NaCl-type HoBi: theory against experiment

Band gap: calculated: WC 0.00 eV; GGA-PBE 0.00 eV; PBE+U 0.00 eV; rev-vdW-DF2+U 0.00 eV; r²SCAN 0.00 eV; GGA-PBEsol 0.00 eV | expt.: 0 eV (metallic, no gap)
Formation energy: calculated: GGA-PBE -0.857 eV/atom; r2SCAN+rVV10 -1.097 eV/atom; r²SCAN -1.086 eV/atom; PET-OMat-S (machine-learned potential) -0.814 eV/atom | expt.: -224 kJ/mol, or -1.161 eV/atom (formation enthalpy, powder, 298 K, high-temperature direct synthesis calorimetry); -220.6 kJ/mol, or -1.143 eV/atom (formation enthalpy, powder, 298 K, Knudsen effusion mass spectrometry)